DFT results

Calculations on the (0 1 0) facet of orthorhombic WTa2CN2 [Amm2, #38] (17.5-Å-thick slab) with r2SCAN yield a density of states within about 0.2 eV of the Fermi level of 0.244 states/eV per atom. Calculations on the (1 0 0) facet of tetragonal ordered Ga0.4Al0.6As [I-4m2, #119] (8.1-Å-thick slab) with PBE+D3(BJ) (remark: doubtful: it includes the strain energy of another functional's geometry) yield a surface energy of 0.91 J/m2. With PBEsol, we obtain for a substitutional Li impurity at the Ba site in cubic SnBaO3 (sublattice concentration 1/8) a substitution energy of 4.98 eV. With PW91, we obtain for a free-standing 2D crystal of WS2 an ionization energy of 5.74 eV. With r2SCAN, we obtain for SrCu2Ga [R-3m] a lattice constant a of 4.247 Å and a lattice constant c of 15.95 Å. Experimentally, SrCu2Ga (R-3m) has a = 4.271, c = 15.925 Å (diffraction). Calculations on the (10-10) facet of InN (15.5-Å-thick slab) with PBE+D3 yield an ionization energy of 5.15 eV. With r2SCAN, we obtain for tetragonal ordered Hf0.5Zr0.5N [P4/mmm, #123] a bulk modulus of 277 GPa. Calculations on the (0 1 0) facet of orthorhombic Cd3S2Se [Imm2, #44] (18.8-Å-thick slab) with PBEsol yield an ionization energy of 5.76 eV. With HSE06@PBE, we obtain for the (11-20) facet of rhombohedral NbLiS3 [R-3, #148] (12.3-Å-thick slab) an ionization energy of 6.80 eV. Calculations on tetragonal AgRu3 [P4/mmm, #123] with MACE-MPA-0 (machine-learned potential) (remark: without LO-TO splitting) yield a top optical phonon of 157 cm-1. Calculations on a free-standing 2D crystal of trigonal VS2 [P-3m1, #164] (3L) with LDA yield a work function of 5.78 eV. Calculations on a sheet of rhombohedral Sb2Te3 [R-3m] (1 layer) with HSE06 yield a calculated smallest direct gap of 1.214 eV. With PBE, we obtain for the (0 1 0) facet of monoclinic Sb2STe2 [C2/m, #12] (8.3-Å-thick slab) (remark: doubtful: the cells may differ in a second way, such as a distortion that only some of them made, so their differences needn't come from the stated change) a calculated smallest direct gap of 1.170 eV. Calculations on the (110) surface of SnWO4 [I41md] (4.8 Å film) with r2SCAN yield a surface energy of -0.22 J/m2. Calculations on the (0 1 0) facet of orthorhombic AlGa2As3 [Imm2, #44] (12.1-Å-thick slab) with PBE+D3(BJ) (remark: doubtful: it includes the strain energy of another functional's geometry) yield a surface energy of 0.79 J/m2. With PET-MAD-S 1.6 (machine-learned potential), we obtain for wurtzite CdTe [P63mc] an energy of formation of -0.58 eV/atom. In the lab, CdTe (ZnS type, F-43m) shows a formation enthalpy of -24.33 kcal/mol (298 K). With PBEsol+D3, we obtain for triclinic LaB2O4Cl [P-1, #2] an energy of formation of -2.95 eV/atom. Calculations on a free-standing 2D crystal of tetragonal ZnSe [P4/nmm, #129] (2L) with PBE+D3 yield an ionization energy of 5.76 eV. In the lab, ZnSe (F-43m) shows an ionisation energy of 6.76 eV. With PBE+D3(BJ), we obtain for a free-standing 2D crystal of trigonal VSSe [P3m1, #156] (1-layer-thick film) (remark: doubtful) a mean distance to the nearest neighbour of 2.387 Å, a height between the outermost atoms of 3.067 Å and a lattice constant a of 3.219 Å. Calculations on a substitutional Nb impurity at the Mo site in hexagonal ordered W0.5Mo0.5SSe [P-6m2, #187] (sublattice concentration 1/4) with optB88-vdW yield a substitution energy of -0.95 eV. Calculations on Ba2SrSnHf4O12 [I4/mmm] with PBEsol (remark: doubtful: it includes the strain energy of another functional's geometry) yield an energy of mixing from BaSrHf2O6 and BaSnHf2O6 in the P4/mmm structure of -0.827 meV/atom. Calculations on cubic Ba3NBi [Pm-3m, #221] with r2SCAN yield a volume of 34.1 Å³/atom. Calculations on a substitutional S impurity at the Cl site in cubic ZnCs4Cl6 [Im-3m, #229] (sublattice concentration 1/18) with SevenNet-l3i5+D3(BJ) (machine-learned potential) yield a substitution energy of 2.72 eV. With PBEsol, we obtain for the (0 0 1) facet of monoclinic NiKS2 [C2/c, #15] (10.2-Å-thick slab) a work function of 4.84 eV.